r2SCAN gives RbO₃I in R3m a lattice parameter along the a axis of 6.404 Å, a unit-cell edge length c of 7.912 Å, a mass per unit volume of 4.616 g cm⁻³, an average nearest-neighbor distance ⟨dNN⟩ of 2.072 Å and an average bond length from I to its 3 closest atoms of 1.817 Å. As measured, it has a = 6.413 Å and a density of 4.56 g/cm³.
PBE gives a Ta-for-Zr substitution in ZrHf₂C₃ in P3̄m1 (site fraction 1/4) a lattice parameter along the a axis of 3.285 Å, a unit-cell edge length c of 8.047 Å, an average nearest-neighbor distance at the 6-coordinate dopant site of 2.283 Å and a ΔV_atom/V_atom of -1.432 %.
PBEsol gives Si substituting for Ga in GaAlP2 in P-4m2 (1 in 8) a lattice parameter along the a axis of 3.831 Å, a unit-cell edge length c of 5.478 Å, an average nearest-neighbor distance at the 4-coordinate dopant site of 2.283 Å and a ΔV_atom/V_atom of -0.919 %.
PBEsol predicts that Au substituting for Ge in alpha-GeTe in R3m (under -1.6% of biaxial strain in the (0001) plane, 12.5% Au) has a lattice parameter along the a axis of 4.096 Å, a unit-cell edge length c of 10.33 Å, an average nearest-neighbor distance at the 6-coordinate dopant site of 2.913 Å and a ΔV_atom/V_atom of -2.315 %.
r2SCAN predicts that Sb substituting for Cd in CdGa2S4 in Fd-3m (25% Sb) has a lattice parameter along the a axis of 10.51 Å, an average nearest-neighbor distance at the 4-coordinate dopant site of 2.603 Å and a ΔV_atom/V_atom of 2.571 %.
PBEsol predicts that RbTlO in P4/nmm has a lattice parameter along the a axis of 5.077 Å, a unit-cell edge length c of 7.175 Å, a mass per unit volume of 5.493 g cm⁻³, an average nearest-neighbor distance ⟨dNN⟩ of 2.310 Å and a min. internuclear distance of 2.067 Å.
LDA predicts that NbMo in I41/amd has a lattice parameter along the a axis of 6.337 Å, a unit-cell edge length c of 6.331 Å, a mass per unit volume of 9.869 g cm⁻³, an average nearest-neighbor distance ⟨dNN⟩ of 2.743 Å and a min. internuclear distance of 2.743 Å.
PBEsol predicts that Co substituting for Ni (next to 2 Ag and 10 Ni) in Ni7Ag in Fm-3m (3.57% Co) has a lattice parameter along the a axis of 7.096 Å, an average nearest-neighbor distance at the 12-coordinate dopant site of 2.502 Å and a ΔV_atom/V_atom of 0.010 %.
PBE+D3(BJ) predicts that a Cd-for-In substitution in TaInS₂Se₂ in Pm (site fraction 1/4) has a lattice parameter along the a axis of 5.866 Å, a lattice parameter b of 3.533 Å, a unit-cell edge length c of 6.698 Å, an average nearest-neighbor distance at the 5-coordinate dopant site of 2.691 Å and a ΔV_atom/V_atom of -1.095 %.
PBEsol predicts that PbSiGe2 in P-4m2 has a lattice parameter along the a axis of 4.144 Å and a unit-cell edge length c of 6.012 Å.
r2SCAN+D3(BJ) predicts that P substituting for Se in HfSSe in P3m1 (1 in 9) has a lattice parameter along the a axis of 3.673 Å, a unit-cell edge length c of 5.975 Å, an average nearest-neighbor distance at the 3-coordinate dopant site of 2.533 Å and a ΔV_atom/V_atom of -1.426 %.
PBE gives a Cl-for-Se substitution in FeCuOSe in P3m1 (Cl doping level: 25%) (remark: not the ground state) a lattice parameter along the a axis of 3.450 Å, a unit-cell edge length c of 6.063 Å, an average nearest-neighbor distance at the 4-coordinate dopant site of 2.560 Å and a ΔV_atom/V_atom of -0.721 %.
PBEsol gives Fe2B in I4/mcm a lattice parameter along the a axis of 4.983 Å and a unit-cell edge length c of 4.156 Å. In the lab, it shows a = 5.11 Å (body-centered tetragonal).
PBE predicts that SnSi4C5 in I-4m2 has a lattice parameter along the a axis of 3.188 Å and a unit-cell edge length c of 22.70 Å.
PBE gives Ge₂Sn in P3̄m1 a lattice parameter along the a axis of 4.266 Å and a unit-cell edge length c of 10.68 Å.
PBE predicts that a S-for-N substitution (site 3 of 4) in InSc₅N₆ in P2/m (site fraction 1/12) has a lattice parameter along the a axis of 5.659 Å, a lattice parameter b of 3.265 Å, a unit-cell edge length c of 7.973 Å, an average nearest-neighbor distance at the 6-coordinate dopant site of 2.444 Å and a ΔV_atom/V_atom of 4.142 %.